Computed values

Ca<sub>2</sub>Zn<sub>3</sub>Se<sub>4</sub>Te (R3m) / GGA-PBEsol (remark: doubtful) / mean electronic dielectric constant ε<sub>∞</sub> 6.402 / static refractive index n(0) averaged over directions 2.530
CuAu-I-type MnPd, uniaxial [110] strain of -0.75% / r²SCAN / lattice parameter along the a axis 3.176 Å / c 2.966 Å / volumetric mass density 8.955 g/cm³ / average nearest-neighbour interatomic distance 2.685 Å / d<sub>min</sub>(Mn–first shell) 2.685 Å / distance from Mn to its farthest first-shell neighbor 3.176 Å; vs experimental value: unstrained MnPd (P4/mmm): a = 2.877, c = 3.585 Å (diffraction)
SrPbSb<sub>2</sub>O<sub>4</sub>Cl<sub>2</sub> (Amm2) / TM (remark: doubtful) / directional harmonic mean hole mass ⟨1/m<sub>h</sub>*⟩⁻¹ 2.776 m₀
Rb<sub>2</sub>CdF<sub>2</sub>I<sub>2</sub> (I4/mmm), under biaxial strain of -1.5% in the (001) plane / r²SCAN / strain energy 2.789 meV atom⁻¹ / average in-plane stress (σ<sub>xx</sub> + σ<sub>yy</sub>)/2 (tensile > 0) -1.063 GPa
TaWV<sub>4</sub> (Cmmm) / GGA-PBEsol / bulk elastic modulus 216 GPa
BeZnTe2 (P3m1) / PET-OMat-S (machine-learned potential) (remark: without LO-TO splitting) / highest-frequency Γ mode without LO–TO splitting 450 cm⁻¹
LaIr<sub>5</sub>Al<sub>2</sub> (I4/mmm) / PET-OMat-S (machine-learned potential) / lowest Γ-point phonon frequency excluding acoustic modes (imaginary reported as negative) 59.33 cm⁻¹
CaMgCu (I4mm) / r²SCAN / mean carrier speed at the Fermi energy 5.448 10⁵ m/s / unscreened plasma energy averaged over polarisation directions 5.345 eV / free-carrier plasma energy in the ab plane 5.563 eV / Drude plasma energy ħω_p along the c axis 4.879 eV / bulk resistivity × MFP, directional mean 13.19 10⁻¹⁶ Ω m² / product of resistivity and electron mean free path in the ab plane 12.77 10⁻¹⁶ Ω m²
AuCu<sub>4</sub> (I4/m) / SCAN+rVV10 (remark: doubtful: it includes the strain energy of another functional's geometry) / formation enthalpy -0.06 eV/atom
Y<sub>3</sub>Zn<sub>2</sub>CdIn<sub>6</sub> (C2/m), uniaxial [010] strain of +2% / PET-OMAD-S (machine-learned potential) / lowest Γ-point phonon frequency excluding acoustic modes (imaginary reported as negative) 28.02 cm⁻¹
BaYB2O6 (R-3) / GGA-PBEsol (remark: doubtful: the average over energy may be far from the value at the Fermi level itself, and can even change the other way) / density of states within about 0.2 eV of the Fermi energy 0.851 states/eV per atom
YRhAgZn (F-43m) / GGA-PBEsol (remark: without LO-TO splitting) / highest-frequency Γ mode without LO–TO splitting 187 cm⁻¹
Rb<sub>3</sub>LaBr<sub>6</sub> (C2/m) / r²SCAN / formation enthalpy -2.22 eV/atom
ScRhNi2 (P4/mmm, #123), in the ScRhPt2 lattice / r²SCAN / net magnetic moment μ 0.31 μ_B/atom
YPdZn<sub>2</sub>Al (Imm2) / GGA-PBEsol / θ<sub>D</sub> from the mean sound velocity 246.9 K
Li2BaCaBi2 (P-3m1) / PET-OMat-S (machine-learned potential) / c<sub>44</sub> 23.03 GPa / isotropic Poisson ratio (VRH) 0.183 / v<sub>L</sub> (polycrystal) 3.246 km s⁻¹ / speed of sound (shear waves, polycrystal) 2.021 km s⁻¹ / θ<sub>D</sub> from the mean sound velocity 213.7 K
Rb2InLaI6 (R3), at 1 GPa / HSE / theoretical band gap 3.18 eV
half-Heusler ZrPdSn, +2% biaxial strain parallel to (111), zero out-of-plane strain / GGA-PBEsol / lowest Γ-point phonon frequency excluding acoustic modes (imaginary reported as negative) 162.8 cm⁻¹
Y<sub>2</sub>O<sub>2</sub>Te (I4/mmm), pressurized to 2.5 GPa / GGA-PBEsol / lattice parameter along the a axis 3.861 Å / c 12.14 Å / volumetric mass density 6.190 g/cm³ / average nearest-neighbour interatomic distance 2.441 Å / d<sub>min</sub>(O–first shell) 2.212 Å / distance from O to its farthest first-shell neighbor 2.212 Å
SrCaSi (F-43m) / GGA-PBEsol / c<sub>44</sub> 15.05 GPa / isotropic Poisson ratio (VRH) 0.256 / v<sub>L</sub> (polycrystal) 4.828 km s⁻¹ / speed of sound (shear waves, polycrystal) 2.765 km s⁻¹ / θ<sub>D</sub> from the mean sound velocity 285.9 K
Ti<sub>2</sub>Cd (P6<sub>3</sub>/mmc) / OFR2 / atomic volume 18.2 Å³/atom; vs experimental value: Ti2Cd (I4/mmm): volume 18.36 Å³/atom (diffraction)
rock-salt PbSe (Fm-3m), at 6 GPa / r²SCAN / atomic volume 26.8 Å³/atom; vs experimental value: PbSe (Fm-3m) at ambient pressure: volume 28.67 Å³/atom (298 K, diffraction)
Y<sub>2</sub>CuAl<sub>3</sub> (Cm) / HSE / density of states within about 0.2 eV of the Fermi energy 0.533 states/eV per atom / G<sub>VRH</sub> 54.93 GPa / Hill Young's modulus E<sub>H</sub> 133.4 GPa / isotropic Poisson ratio (VRH) 0.214 / v<sub>L</sub> (polycrystal) 5.885 km s⁻¹ / speed of sound (shear waves, polycrystal) 3.549 km s⁻¹
Ta2NbSi (Ama2) / r²SCAN / average nearest-neighbor distance around Ta (CN = 14) 2.961 Å
YSeO (Cmce) / HSE / lowest Γ-point phonon frequency excluding acoustic modes (imaginary reported as negative) 72.47 cm⁻¹
MgCN<sub>2</sub> (P6<sub>3</sub>/mmc) / r²SCAN (remark: without LO-TO splitting) / highest-frequency Γ mode without LO–TO splitting 2316 cm⁻¹
Sc<sub>3</sub>C<sub>2</sub> (P-3m1) / HSE (remark: without LO-TO splitting) / highest-frequency Γ mode without LO–TO splitting 630 cm⁻¹
MgZnO<sub>2</sub> (P-4m2), uniaxial [001] strain of -1% / PET-MAD-S 1.6 (machine-learned potential) / atomic volume 11.8 Å³/atom
Na<sub>5</sub>Ge<sub>2</sub> (R-3m) / DFT-LDA / density of states within about 0.2 eV of the Fermi energy 0.239 states/eV per atom
Sr<sub>6</sub>Al<sub>4</sub>AsP<sub>7</sub> (P1) / r²SCAN / volumetric mass density 3.390 g/cm³ / average nearest-neighbour interatomic distance 2.606 Å / lattice parameter along the a axis 6.693 Å / unit-cell parameter b 8.363 Å / c 8.376 Å / average nearest-neighbor distance around P (CN = 2) 2.405 Å
Mg<sub>2</sub>CdZnTe<sub>4</sub> (P-4m2) / WC / θ<sub>D</sub> from the mean sound velocity 171.3 K
CaIrGaAl (R3m) / HSE (remark: doubtful: it includes the strain energy of another functional's geometry) / formation enthalpy -0.67 eV/atom